Simulation summary

Task: estimate the r²SCAN+rVV10 result for Cd3Hg3S3Se2Te (Cm).
Answer: volume 27.9 Å3/atom

Task: estimate the PET-OMAD-S (machine-learned potential) result for NbIr intermetallic (P21/m).
Answer: volume 15.7 Å3/atom
In experiments on NbIr (P4/mmm), the volume is 15.67 Å³/atom (diffraction).

Task: estimate the PET-OMat-S (machine-learned potential) result for Sr2PdGa3 intermetallic (P-6m2).
Answer: volume 25.8 Å3/atom

Q: What does GGA-PBEsol give for the magnesium zinc telluride MgZn4Te5 (R-3m)?
A: The volume is 23.3 Å3/atom.

Task: estimate the AM05 result for Bi2O2Se (I4/mmm) (+0.5% uniaxial strain parallel to [100]).
Answer: volume 18.3 Å3/atom
When unstrained Bi2O2Se (I4/mmm) is measured, the volume is 18.49 Å³/atom (diffraction).

Task: estimate the WC result for BaSrCaFeO5 (Imm2) (remark: doubtful).
Answer: volume 13.7 Å3/atom

Q: What does vdW-DF-C09 give for Cs2I2K2O (I4/mmm)?
A: The volume is 36.9 Å3/atom.

Q: What does PET-OMat-S+D3(BJ) (machine-learned potential) give for Au3NbSSe2Te (Cm)?
A: The volume is 26.9 Å3/atom.

Q: What does PET-MAD-S 1.6 (machine-learned potential) give for MoRu5Al4 intermetallic (P4/mmm)?
A: The volume is 13.6 Å3/atom.

Q: What does GGA-PBEsol give for the barium magnesium sulfide Ba2MgS3 (P-3m1)?
A: The volume is 26.5 Å3/atom.

Q: What does r²SCAN+rVV10 give for F4MoN2 (P-1) (P = 4 GPa)?
A: The volume is 13.2 Å3/atom.

Task: estimate the SCAN result for the tungsten boride WB4 (P63/mmc).
Answer: volume 8.2 Å3/atom

Q: What does HSE give for BaAgZn2 intermetallic (R-3m)?
A: The volume is 26.6 Å3/atom.

Task: estimate the DFT-LDA result for AgCuIn2Te4 (I-42m) (-1% biaxial strain in the (001) plane).
Answer: volume 30.3 Å3/atom

Q: What does HSE give for the cesium potassium palladium germanide CsKPdGe2 (P-6m2)?
A: The volume is 43.5 Å3/atom.

Q: What does r²SCAN give for MgZrIrIn intermetallic (F-43m) (+3% uniaxial strain parallel to [110])?
A: The volume is 18.2 Å3/atom.

Q: What does DFT-LDA give for SnSe2 (R-3m)?
A: The volume is 24.9 Å3/atom.
In the lab, SnSe2 (P-3m1) shows a volume of 25.73 Å³/atom (diffraction).

Task: estimate the N12 result for WC-type MoN (P-6m2).
Answer: volume 9.8 Å3/atom
As measured, MoN (P63mc) has a volume of 10.01 Å³/atom (diffraction).

Task: estimate the MS2 result for the magnesium cadmium sulfide MgCd3S4 (P-43m).
Answer: volume 24.6 Å3/atom

Q: What does LAK give for Ba2PbSiSe6 (C2)?
A: The volume is 33.0 Å3/atom.

Q: What does optB86b-vdW give for the titanium ruthenium boride Ti2RuB2 (P4/mbm)?
A: The volume is 10.9 Å3/atom.

Task: estimate the PET-OMat-S (machine-learned potential) result for zinc-blende MgTe.
Answer: volume 34.5 Å3/atom
As measured, MgTe (P63mc) has a volume of 33.00 Å³/atom (diffraction).

Q: What does GGA-PBEsol give for rhombohedral CNi3 ((10-10) in-plane biaxial strain of +1%)?
A: The volume is 9.6 Å3/atom.

Task: estimate the PET-OMAD-S (machine-learned potential) result for TiPd2 intermetallic (I4/mmm).
Answer: volume 14.9 Å3/atom

Task: estimate the DFT-LDA result for the strontium ruthenium gallium nitride Sr2RuGaN (P4/mmm).
Answer: volume 20.7 Å3/atom

Task: estimate the SevenNet-l3i5 (machine-learned potential) result for the indium gallium antimonide In2Ga3Sb5 (I-4m2).
Answer: volume 32.5 Å3/atom

Task: estimate the r²SCAN result for Au2CaGeS2Se2 (C2).
Answer: volume 25.7 Å3/atom

Q: What does MS-PBEl give for the indium vanadium oxide InVO4 (F-43m)?
A: The volume is 27.0 Å3/atom.
Experiment gives InVO4 (Cmcm) a volume of 13.53 Å³/atom (diffraction).

Q: What does AM05 give for the calcium copper oxide CaCu2O4 (I41/a)?
A: The volume is 10.9 Å3/atom.

Q: What does OFR2 give for OSiSr3 (Imma)?
A: The volume is 25.2 Å3/atom.
Experiment gives OSiSr3 (Pnma) a volume of 25.54 Å³/atom (diffraction).

Task: estimate the r²SCAN result for Ta2Nb3VN6 (P-6m2).
Answer: volume 10.3 Å3/atom

Task: estimate the r²SCAN result for Nb (Fddd).
Answer: volume 18.4 Å3/atom
Measurements on Nb (Im-3m) find a volume of 18.07 Å³/atom (diffraction).